Calculated properties

| Formula | Symmetry | Theory | Remark | Result | lab value |
|---|---|---|---|---|---|
| zinc-blende TiC | F-43m | DFT (PBE) | - | cell volume per atom 13.3 Å^3/atom | TiC (Fm-3m): volume = 10.13 Å³/atom (diffraction) |
| tetragonal CoFeSi4 | P4/mmm | WC | doubtful: it includes the strain energy of another functional's geometry | energy difference ΔE with respect to the R-3m ordered configuration 4.530 meV atom⁻¹ | - |